According to PBE+D3(BJ), rutile GeO$_{2}$ (P4$_{2}$/mnm) has a cell volume per atom of 9.6 Å3/atom. As measured, it has a volume of 9.22 Å³/atom (diffraction).
According to PBEsol on HSE06 bands with spin–orbit coupling, AlGaPSb (Pmm2) (-3.6% uniaxial deformation along [010]) (remark: doubtful) has a mean transverse hole mobility μ$_{h}$ (⊥ loading axis, T = 300 K) of 282.1 cm2/V·s.